CoNiRu (Imm2), (010) surface, 8.8 Å film by DFT (PBEsol) -> D(E) averaged from about 0.2 eV below to about 0.2 eV above E_F 1.635 states/eV per atom
Cd2SnSe3 (P-3m1), Sb substituting for Sn, 1 in 4 by DFT (PBEsol) -> D(E) averaged from about 0.4 eV below to about 0.4 eV above E_F 0.138 states/eV per atom
ordered PtNiSi0.5Ge1.5 (I4mm, no. 107) by PET-OMat-S (machine-learned potential) -> formation energy per atom -0.30 eV/atom
zinc-blende MgSe (F-43m), (110) surface, 10.5 Å film by HSE06@PBE -> ionization energy 6.85 eV
ZrSnS4 (P3m1, no. 156), aluminum substituting for tin (Al_Sn), substituted fraction x = 1/4 by r²SCAN+D3(BJ) (remark: doubtful) -> cell spin magnetic moment 0.189 Bohr magnetons, maximum atom-resolved spin moment 0.017 Bohr magnetons
LaRu2P2(101) surface (I4/mmm, no. 139), t_film = 11.3 Å by DFT (PBE) -> work function Φ 4.73 eV
SnSb2Te4 (R-3m, no. 166), nanosheet, 1L by rev-vdW-DF2 -> ionization energy 5.08 eV
cubic barium yttrium tantalate by DFT (PBEsol) -> mean atomic volume 14.9 A^3/atom
Ga3V3N8 (P-6, no. 174), carbon substituting for nitrogen (C_N) (next to 3 V), substituted fraction x = 1/16 by DFT (PBEsol) -> substitution energy 3.23 eV
hexagonal diamond silicon(11-20) surface (P6_3/mmc, no. 194), H-passivated thin film, t = 9.6 Å by PW91 -> ionization energy 4.84 eV
Au (Im-3m) by PBE+SOC -> average Fermi velocity 13.33 10⁵ m/s
Al5InAs6(010) surface (Cm, no. 8), t_film = 6.1 Å by hybrid DFT (HSE06) -> theoretical E_g 0.85 eV
Sn3CGe2 (P3m1, no. 156) by DFT (r2SCAN) -> formation energy per atom 0.48 eV/atom
Fe2CoAl(110) surface (P4/mmm, no. 123), t_film = 7.7 Å by MACE-MPA-0 (machine-learned potential) -> E_surf 1.97 J m-2
CrTaO4 (chromium tantalate) (I4_1md, no. 109) by DFT (PBEsol) -> mean atomic volume 10.7 A^3/atom
GaSc2AlB2N6 (Cm) by DFT (PBE) -> mass density 3.846 g/cc, average nearest-neighbour interatomic distance 1.734 Å, length of lattice vector a 10.60 Å, cell parameter along the b axis 2.978 Å, cell length c 8.114 Å, lattice parameter β (conventional cell) 99.69 °
CdZn6O7 (C2/m, no. 12), neutral oxygen monovacancy (V_O) (site 2 of 4), 42-atom simulation cell by DFT (r2SCAN) -> theoretical largest eigenvalue gap in the neighborhood of the Fermi level 1.215 eV, theoretical E_LUMO − E_HOMO 1.215 eV
NbSeS (P-1) by PBE+D3(BJ) -> mass density 5.697 g/cc, average nearest-neighbour interatomic distance 2.505 Å, average distance between Nb and its 6 nearest neighbours 2.531 Å
ordered Mg0.25Cd0.5Zn0.25Te(010) surface (Cm, no. 8), t_film = 6.9 Å by DFT (PBE) -> average nearest-neighbour interatomic distance 2.727 Å, separation of the film's two opposite outermost atomic planes 5.091 Å, shortest interatomic distance 2.614 Å
Sc2Ge2S5, As substituting for S (next to 3 Sc) in a sheet, 1 in 20 by PET-OMat-S (machine-learned potential) -> substitution energy 2.84 eV
Co2ZrSi2 (I4/mmm, no. 139), gallium substituting for silicon (Ga_Si), substituted fraction x = 1/10 by DFT (PBE) -> D(E) averaged from about 0.4 eV below to about 0.4 eV above E_F 0.570 states/eV per atom
Au3Bi (Pmmn), (100) surface, 9.3 Å film by PBE+D4 -> D(E) averaged from about 0.2 eV below to about 0.2 eV above E_F 0.377 states/eV per atom
epsilon-Ti2N (P42/mnm) by DFT (PBE) -> mean atomic volume 12.4 A^3/atom; vs measured: volume 12.37 Å³/atom (diffraction)
Bi2Sb2STe5 (C2/m) by PBE+D3(BJ) -> mean atomic volume 31.1 A^3/atom